DFT results

Calculations on tetragonal CaCdO2 (P4/mmm) with PBEsol yield a density of states within about 0.2 eV of the Fermi level of 0.097 states/eV per atom, an elastic constant C11 of 255.4 GPa, an elastic constant C12 of 162.4 GPa, an elastic constant C13 of 3.03 GPa, an elastic constant C33 of 151.9 GPa and an elastic constant C44 of -4.14 GPa. Calculations on orthorhombic WMo (Cmmm) (+1.6% uniaxial strain along [001]) with PBE yield a longest distance from Mo to its first shell of neighbours of 2.772 Å and a mean transverse strain of -0.483 %. Calculations on rhombohedral Pb4SeTe3 (R-3m) (+1.2% biaxial strain in the (0001) plane) with LDA yield a strain normal to the (0001) plane of -1.339 %. Calculations on triclinic NiP2O6 (nickel metaphosphate) (P-1) with vdW-DF-C09 yield a largest spin moment on one atom of 1.615 μB. Calculations on monoclinic TiW7 (P2/m) with SevenNet-0 (machine-learned potential) yield a volume of 16 Å³ per atom. Calculations on orthorhombic BaSrHfTiO6 (Pmmm) (+1.5% uniaxial strain along [001], other dimensions held) with PBEsol (remark: doubtful: the result may have an error that comes from the set-up or the analysis) yield a mean electron effective mass of 0.66 electron masses. Calculations on rhombohedral BaSrO2 (R-3m) (-4.5% biaxial strain in the (0001) plane) with PBEsol+D3(BJ) yield a mean electron effective mass of 0.49 electron masses. Calculations on rhombohedral Ru2CoNiGe4 (R-3m) with PBEsol yield a density of 9.705 g/cm³, a mean distance to the nearest neighbour of 2.544 Å, a lattice constant a of 4.177 Å, a lattice constant c of 20.73 Å and a mean distance from the Ge site to its first shell of neighbours of 2.681 Å. Calculations on trigonal NbTe (niobium monotelluride) (P-3m1) with rVV10 yield a volume of 24 Å³ per atom. Calculations on wurtzite indium antimonide (P63mc) with RPBE+D3 yield a bulk modulus of 40 GPa. In the lab, InSb (F-43m) shows a bulk modulus of 48.31 GPa. With PET-OMAD-S (machine-learned potential), we obtain for trigonal Cd2Zn2S3Se (P3m1) (remark: without LO-TO splitting) a highest zone-center phonon frequency of 326 cm⁻¹. With PBEsol, we obtain for Cs4Au6S5 (P31m) a mean electron effective mass of 0.67 electron masses. Calculations on HgZnSeTe (P3m1) with PBE (remark: without LO-TO splitting) yield a highest zone-center phonon frequency of 193 cm⁻¹. Calculations on Ga2Al2B3As7 (I-4m2) (+2.4% uniaxial strain along [100]) with PBEsol yield a mean electron effective mass of 0.31 electron masses. With LDA, we obtain for orthorhombic germanium selenide a calculated smallest direct gap of 0.803 eV. Measurements on it find a smallest direct gap of 1.15 eV (single crystal, room-temperature absorption). Calculations on Fe2OSe (P4/mmm) with rVV10 (remark: not the ground state) yield a net magnetic moment of 1.5 μB per atom. Calculations on cubic BaSeO4 (barium selenate) (F-43m) (at 10 GPa) with HSE06@PBE yield a calculated band gap of 5.5 eV. Calculations on orthorhombic NbMoV2O8 (Pmmm) with PBEsol yield a net magnetic moment of 0.3 μB per atom. Calculations on monoclinic Ba3Al2TiO8 (Cm) (-0.5% biaxial strain in the (001) plane) with PBEsol yield a calculated band gap of 2.3 eV. With PBE, we obtain for monoclinic Sc3Zn2CdGa3O12 (Cm) (-1% uniaxial strain along [010]) a calculated band gap of 2.2 eV. With PET-MAD-S 1.6+D3(BJ) (machine-learned potential), we obtain for rhombohedral HgCdSeTe (R3m) a formation energy of -0.4 eV per atom. Calculations on orthorhombic AlGaAsP (Pmm2) with PBE+D3(BJ) (remark: doubtful) yield a mean electron effective mass of 0.37 electron masses. Calculations on a sheet of InS with PBEsol (remark: without LO-TO splitting) yield a highest zone-center phonon frequency of 290 cm⁻¹. Calculations on tetragonal NiMn (P4/mmm) (+1.5% uniaxial strain along [001]) with r2SCAN (remark: doubtful) yield a density of states within about 0.4 eV of the Fermi level of 0.680 states/eV per atom.